DFT results

| Crystal | Symmetry | System | Functional | Result | observed |
|---|---|---|---|---|---|
| enargite (Cu3AsS4) | - | - | DFT (PBE) | lattice constant a 7.485 Å; lattice constant b 6.496 Å; lattice constant c 6.202 Å | a = 7.426, b = 6.452, c = 6.163 Å (diffraction, on the paper's own axes) |
| Sn3Ge3N8 | Pm | In substituting for Sn (site 2 of 3), 1 in 6 | DFT-LDA | lattice constant a 8.328 Å; lattice constant b 3.220 Å; lattice constant c 8.440 Å; mean distance from the doped site to its 4 nearest neighbours 2.058 Å; change in volume per atom 0.677 % | - |
| rhombohedral MgScGaO4 | R3m | - | DFT (PBEsol) | lattice constant a 3.299 Å; lattice constant c 25.05 Å; density 4.283 g/cm³; mean distance to the nearest neighbour 1.971 Å; shortest distance between two atoms 1.906 Å | - |
| B4 MgO | - | - | DFT (PBEsol) | lattice constant a 3.301 Å; lattice constant c 5.016 Å | - |